DFT results

Crystal, Symmetry, System, Theory, Remark, Result, expt.
fluorite-type SiO2, Fm-3m, -, r2SCAN+D3(BJ), doubtful: it includes the strain energy of another functional's geometry, formation energy -1.68 eV per atom, "SiO2 (alpha quartz, P3121): formation enthalpy = -910.7 kJ/mol (single crystal, 298.15 K)"
zinc-blende gallium monoarsenide, -, +0.8% uniaxial strain along [110], PBE+D3(BJ), -, volume 23.3 Å³ per atom, unstrained GaAs (F-43m): volume = 22.59 Å³/atom (diffraction)
V₂S₃Te, Imm2, -, PBE+D3(BJ), -, formation energy -0.81 eV per atom, -
PbCdPCl, P3m1, -, rev-vdW-DF2, -, lattice constant a 3.419 Å; lattice constant c 20.03 Å; density 6.320 g/cm³; mean distance to the nearest neighbour 2.816 Å, -
PtZrSe₄, P2/m, at 1 GPa, r2SCAN+D3(BJ), -, calculated band gap 0.23 eV, -
WHfO₅, Pmn2₁, -1% uniaxial strain along [100], RPBE, -, mean electron effective mass 0.81 electron masses, -
Hg₄SeTe₂S, Aem2, -2.25% biaxial strain in the (001) plane, Stillinger-Weber (force field), -, "energy relative to the unstrained cell 5.433 meV/atom; mean in-plane stress, positive in tension -1.298 GPa", -
PtCoFe₆, P4/mmm, -, DFT (PBE), -, volume 12.3 Å³ per atom, -
RuAlLa₂O₆, P4/mmm, -, DFT (LDA), -, formation energy -3.08 eV per atom, -
GaAl4P3As2, Imm2, +3% biaxial strain in the (001) plane, CHGNet 0.3.0 (machine-learned potential), -, "energy relative to the unstrained cell 5.182 meV/atom; mean in-plane stress, positive in tension 1.213 GPa", -
In₂CuGeO₆, P6̄m2, -2.4% biaxial strain in the (0001) plane, DFT (PBEsol), -, net magnetic moment 0.10 μB per atom, -
Pb₃Ge₃WO₁₂, R3, +1% biaxial strain in the (0001) plane, DFT (PBEsol), doubtful, hole mass (harmonic mean over directions) 4.913 m_e, -
PbGeAs₂, R3m, -, r2SCAN+D3(BJ), doubtful: it includes the strain energy of another functional's geometry, formation energy 0.07 eV per atom, -
Ni₄CoY, Cmmm, -, MACE-MPA-0 (machine-learned potential), -, formation energy -0.26 eV per atom, -
MgZn2O3, Cmc21, -, DFT (LDA), -, hole mass (harmonic mean over directions) 0.845 m_e, -
Zr₃HfO₈, P4̄m2, -1.6% biaxial strain in the (001) plane, DFT (PBEsol), -, "energy relative to the unstrained cell 10.78 meV/atom; mean in-plane stress, positive in tension -9.718 GPa", -